DFT results

Formula & Space group & Case & Method & Remark & top zone-centre optical mode [cm-1] & experiment \\
\hline
zinc-blende CuCl & F$\bar{4}$3m & biaxially strained by +0.75% in the (110) plane & PBE+D3(BJ) & without LO-TO splitting & 167 & unstrained CuCl (F-43m): highest zone-centre phonon = 173 cm⁻¹ (single crystal, 80 K, Raman) \\
2H-WSe2 & P63/mmc & - & rVV10 & without LO-TO splitting & 290 & highest zone-centre phonon = 310 cm⁻¹ (resonant Raman scattering) \\
rhombohedral AlF$_{3}$ & - & - & DFT-PBE & without LO-TO splitting & 686 & - \\
HfTaNbC$_{3}$ & P3m1 & - & MACE-MPA-0 (machine-learned potential) & without LO-TO splitting & 637 & - \\